Simulation summary

GW (G₀W₀@PBE) run on rhombohedral In1 O3 Sc1 (R-3) finished: calculated band gap = 4.45 eV
HSE run on rhombohedral Ca1 O3 Sn1 (R-3), (0001)-plane biaxial strain: -4.5%, cell clamped out of plane finished: calculated band gap = 5.60 eV [experiment: unstrained Ca1 O3 Sn1 (R-3): band gap = 4.4 eV (powder, optical absorption)]
GGA-PBEsol run on tetragonal Al4 Co2 Ni1 Ru1 (P4/mmm), -1.2% biaxial strain parallel to (100) finished: calculated band gap = 0.00 eV
r²SCAN run on orthorhombic Ag2 Sb1 Sc1 Se4 (Ama2) finished: calculated band gap = 0.41 eV
HSE run on monoclinic Br4 Cu1 In1 (C2/m), -1.2% biaxial strain parallel to (100) (remark: doubtful: the differences between the cells may be largely numerical noise or rounding) finished: calculated band gap = 0.99 eV
PBE0 run on Mo2STe3 (P3m1), P3m1 order with 22% unlike pairs finished: calculated band gap = 1.38 eV
GW (G₀W₀@HSE06) run on Nb2O5 (P-1) finished: calculated band gap = 4.64 eV [experiment: Nb2O5 (phase not stated): band gap = 3.4 eV (n-type)]
AK13 run on monoclinic Cd1 Mg2 Se4 Sn1 (C2/m), -0.75% biaxial strain parallel to (010) finished: calculated band gap = 1.05 eV
DD-PBE0 run on Mg3Al2P4 (C2/c), at 3 GPa finished: calculated band gap = 1.80 eV
GGA-PBEsol run on cubic Cl6 K2 Ta1 (Fm-3m), -1% biaxial strain parallel to (110) finished: calculated band gap = 0.00 eV
r²SCAN+rVV10 run on triclinic Br1 Cl3 Ni2 (P-1), P-1 ordering, 50% unlike pairs finished: calculated band gap = 0.29 eV
GGA-PBEsol run on Au4CuGa (Cmmm) finished: calculated band gap = 0.00 eV
GGA-PBEsol run on In3Al3P2As4 (P3m1), -0.75% biaxial strain in the (0001) plane finished: calculated band gap = 0.52 eV
HSE run on rhombohedral Al1 Cu5 Pt1 (R3m) finished: calculated band gap = 0.00 eV
r²SCAN run on trigonal Co1 Cu1 Ru1 (P3m1) finished: calculated band gap = 0.00 eV
HSE06+D3(BJ) run on monoclinic C6H2Cl4 (P2_1/c) finished: calculated band gap = 4.49 eV
HSE run on trigonal Bi2 Ge2 S5 (P-3m1) finished: calculated band gap = 1.05 eV
HSE run on tetragonal Li2 Mg1 S4 Si1 (I-4) finished: calculated band gap = 4.54 eV
HSE run on cubic Au2 Cu1 Sn1 (Fm-3m), at 4 gigapascals finished: calculated band gap = 0.00 eV
GGA-PBEsol run on Ga1 Ge1 In1 Te4, freestanding sheet finished: calculated band gap = 0.00 eV
HSE run on cubic F3 Fe1 (Pm-3m), magnetic configuration: parallel (remark: doubtful) finished: calculated band gap = 3.65 eV
HSE12 run on Zn3In2Se6 (R3), +0.75% uniaxial strain along [11-20] finished: calculated band gap = 2.21 eV
HSE run on monoclinic Ag1 Cd2 Ga1 Se4 (Cm) finished: calculated band gap = 0.67 eV [experiment: Ag1 Cd2 Ga1 Se4 (Pmn21): band gap = 1.7 eV (293 K, optical absorption edge)]
HSEsol run on MgAgAs-type ScAuSn finished: calculated band gap = 0.30 eV